Simulation summary

| Formula | Space group | System | experiment | Method | Remark | Result |
|---|---|---|---|---|---|---|
| Y<sub>3</sub>Ag<sub>2</sub>Al<sub>7</sub> | C2/m, #12 | nickel at the aluminum position (6-fold site), 1 in every 21 substituted | - | r2SCAN+rVV10 | - | electronic DOS in a window of about ±0.4 eV centered on the Fermi energy 0.417 states/eV per atom |
| LiNi<sub>2</sub>Si | Fm-3m, #225 | (110) facet, film thickness 5.8 Å | - | HSE06 | - | computed band gap 0.00 eV |
| RuRh<sub>3</sub> | I4/mmm, #139 | (100) facet, film thickness 5.7 Å | - | PBEsol | - | electronic DOS in a window of about ±0.2 eV centered on the Fermi energy 1.421 states/eV per atom |
| Ba<sub>2</sub>IrCu | R3m, #160 | platinum at the copper position, 1 in every 7 substituted | - | r2SCAN | - | electronic DOS in a window of about ±0.4 eV centered on the Fermi energy 0.633 states/eV per atom |
| NaMgCuF6 | P312 | - | - | mBEEF | - | largest atomic spin magnetic moment 1.176 μB |
| Co<sub>2</sub>CuAl<sub>3</sub> | P4/mmm, #123 | - | - | BLYP | - | electronic DOS in a window of about ±0.2 eV centered on the Fermi energy 0.398 states/eV per atom |
| Zr<sub>2</sub>N<sub>2</sub>S | P-3m1, #164 | - | a = 3.605, c = 6.421 Å (powder, diffraction) | r2SCAN | - | cell length a 3.619 Å; cell parameter along the c axis 6.438 Å |
| magnesium telluride | - | (010)-oriented slab, film thickness ~14 Å | - | r2SCAN | - | valence band maximum below the vacuum level 6.11 eV |
| Pt3Pd3Ge2Si | P-6 | Ga substituting for Si, 25% Ga | - | AM05 | - | electronic DOS in a window of about ±0.4 eV centered on the Fermi energy 0.260 states/eV per atom |
| Nb<sub>2</sub>Mo<sub>2</sub>S<sub>3</sub>Se<sub>5</sub> | Cm, #8 | isolated sheet, 2L | - | HISS | - | computed lowest direct band-gap energy E<sub>dir</sub> 0.467 eV |
| VNi<sub>2</sub>Si<sub>3</sub> | P-4m2, #115 | bismuth at the silicon position (site 1 of 3), 8.33% Bi doping | - | r2SCAN | doubtful | net spin magnetic moment per cell 5.001 μB; largest atomic spin magnetic moment 1.170 μB |
| Ag2CdSnSSe3 | Cm | I substituting for Se (site 2 of 2), 1 in 12 | - | PET-OMat-S (machine-learned potential) | - | substitution energy E<sub>sub</sub> 0.28 eV |
| Sc<sub>4</sub>RuAg | P4/mmm, #123 | platinum at the ruthenium position, 1 in every 4 substituted | - | LDA | doubtful: it includes the strain energy of another functional's geometry | substitution energy E<sub>sub</sub> -0.96 eV |
| Co2Ni3 | I4/mmm | (110) surface, 5.2 Å film | - | PBEsol | - | surface energy 2.86 J/m2 |
| Y<sub>3</sub>TiGa<sub>12</sub> | P4/mmm, #123 | neutral titanium-on-yttrium antisite defect (site 1 of 2), 32-atom simulation cell, with respect to the elemental phases | - | MACE-MPA-0 (machine-learned potential) | - | formation energy 1.13 eV |
| ZnAlPS | R3m, #160 | (11-20) facet, film thickness 13.4 Å | - | r2SCAN+D3(BJ)-ATM | - | surface energy 0.91 J/m2 |